Simulation summary

At the HSEsol level, the (112̄0) face of ordered Hg₀.₄Zn₀.₆S (space group R3m, No. 160) (3.9 Å thick) shows a calculated smallest direct gap of 2.959 eV.

At the DFT (PBE) level, Br substituting for Cl in alpha-CsCl (space group Pm-3m) (1 in 16) shows a substitution energy of 0.3 eV.

At the PET-MAD-S 1.6 (machine-learned potential) level, a neutral Si-on-Ge antisite defect (site 5 of 9) in ordered Ge₀.₉Si₀.₁ (space group Cm, No. 8) (supercell of 30 atoms, under silicon-rich conditions) shows a formation energy of 0.0 eV.

At the DFT (PBE) level, Sr₄As₂O (space group I4/mmm, No. 139) shows a calculated band gap of 1.1 eV.

According to DFT (PBE), a 2D slab of ordered GeTe₀.₅S₀.₅ has a mean distance to the nearest neighbour of 2.511 Å, a height between the outermost atoms of 3.157 Å, a lattice constant a of 5.945 Å, a lattice constant b of 5.999 Å, a mean distance from S to its 3 nearest neighbours of 2.457 Å and a mean distance from Te to its 3 nearest neighbours of 2.889 Å.

According to r2SCAN meta-GGA, a 2D slab of HfSSe has an electron affinity of 5.1 eV.

According to PW91, the (110) face of ordered MnGa₀.₅Al₀.₅ (space group Pmmm, No. 47) (13.0 Å thick) has a largest spin moment on one atom of 3.120 μB.

At the DFT (PBE) level, ordered Zr₀.₂₅Ti₀.₇₅N (space group R3̄m, No. 166) shows a formation energy of -1.7 eV per atom.

At the r2SCAN meta-GGA level, Cu₃SbSe₄ (space group I4̄2m, No. 121) shows a density of states within about 0.4 eV of the Fermi level of 0.339 states/eV per atom.

According to revPBE+D3, a neutral vacant In site in ordered CuIn₀.₅Ga₀.₅O₂ (space group P3̄m1, No. 164) (supercell size: 32 atoms) has a net spin moment of the cell of 3 μB and a largest spin moment on one atom of 0.267 μB.

Measurements on HfO2 (P21/c) find a volume of 11.53 Å³/atom (diffraction). At the DFT (PBE) level, HfO2 (space group P42/nmc) shows a volume of 11 Å³ per atom.

At the r2SCANh level, N at the C position (site 2 of 3) in 6H-carborundum (4.17% N doping) shows a calculated gap between filled and empty levels of 0.000 eV.

At the r2SCAN+D4 level, Sb2S3 (space group R-3m) shows a hole mass (harmonic mean over directions) of 0.765 m_e.

When CdI2 (P3m1) is measured, the volume is 35.48 Å³/atom (diffraction). At the PBE+D3(BJ) level, 4H-CdI2 (space group P63mc) shows a volume of 35 Å³ per atom.

At the DFT (PBEsol) level, intermetallic Hf₃Zr₂Sn (space group Pmm2, No. 25) shows a lattice constant a of 3.181 Å, a lattice constant b of 15.16 Å and a lattice constant c of 5.389 Å.

According to DFT-LDA, a (110)-cut slab of indium(III) antimonide (InSb) (thickness t ≈ 11 Å) has an electron affinity of 4.2 eV.